DFT results

| Crystal | Symmetry | System | Theory | Volume [Å³ per atom] | expt. |
|---|---|---|---|---|---|
| BaLaPd2 | P4/mmm | - | PET-MAD-S 1.6 (machine-learned potential) | 26.8 | - |
| Zn2GeSiP4 | I-4, #82 | - | PET-OMAD-S+D3(BJ) (machine-learned potential) | 18.7 | - |
| Cs2KRbAu2P2 | Pm, #6 | - | optB88-vdW | 32.2 | - |
| MoPt3 | Pmmn, #59 | - | optPBE-vdW | 15.7 | - |
| RbCuC2 | P42/mmc, #131 | - | AM05 | 25.6 | volume 25.13 Å³/atom (diffraction) |
| HfZrO4 | Pmn21 | +3% uniaxial strain along [100] | r2SCAN | 10.2 | - |
| RbBaP | F-43m, #216 | - | LDA | 36.4 | - |
| MgZr3N | Pm-3m | - | PBEsol | 18.0 | - |
| Ti3MoNi2 | P4/mmm, #123 | - | PBEsol | 13.9 | - |
| B2 RuAl | Pm-3m, #221 | - | vdW-DF3-opt2 | 13.3 | volume 13.39 Å³/atom (diffraction) |
| AuInSSe | I212121 | - | SevenNet-0 (machine-learned potential) | 26.5 | - |
| V5WC3 | P3m1, #156 | - | rMS-RPBEl | 11.1 | - |
| Sc3In2GaN6 | Amm2, #38 | - | HSE06 | 11.5 | - |
| ZrTaSi | I4/mmm, #139 | - | LDA | 17.3 | - |
| Zr8AgAuIn2 | C2/m, #12 | - | MACE-MPA-0 (machine-learned potential) | 21.9 | - |
| In6As5N | P31m, #157 | - | GFN1-xTB (tight binding) | 25.5 | - |
| In2Ga2AlAs5 | I-4m2, #119 | biaxially strained by +1.6% in the (001) plane | r2SCAN | 25.3 | - |
| LuInW2O8 | P-3m1, #164 | - | HSE06 | 19.8 | - |
| SrO | P63/mmc, #194 | - | PBEsol | 20.0 | SrO (Fm-3m): volume 17.18 Å³/atom (diffraction) |
| zinc-blende GaAs | F-43m | +1.5% uniaxial strain along [001] | PET-OMat-S (machine-learned potential) | 24.0 | unstrained GaAs (F-43m): volume 22.59 Å³/atom (diffraction) |
| Ca2O5I | C2, #5 | - | SevenNet-0 (machine-learned potential) | 16.5 | - |
| Ga2TeSSe | Cc, #9 | - | r2SCAN | 29.0 | - |
| InGaAlAs3 | P3m1 | +1.5% uniaxial strain along [0001] | r2SCAN | 24.9 | - |
| LiCuIn2Te2Se2 | Fmm2, #42 | - | PBEsol | 27.6 | - |
| Cs2HgPbS4 | C2, #5 | - | PET-OMat-S (machine-learned potential) | 35.1 | - |
| B4N2PAs | R3m, #160 | under uniaxial strain of -1.5% in the [0001] direction | PET-MAD-S 1.6 (machine-learned potential) | 9.1 | - |
| TaNiSi | F-43m, #216 | at 5 gigapascals | r2SCAN | 14.5 | - |
| Cu2CdSnTe3S | Cm, #8 | - | r2SCAN | 27.8 | - |
| Pd4Te3Se5 | P3m1, #156 | - | LDA | 20.5 | - |
| SrAl4S7 | C2/c, #15 | under uniaxial strain of -1% in the [010] direction | PBEsol | 23.7 | - |
| BaSrSc4S4Se4 | C222, #21 | at 4 gigapascals | BEEF-vdW | 26.6 | - |
| BaScF5 | P4/mmm, #123 | - | PBEsol | 12.7 | - |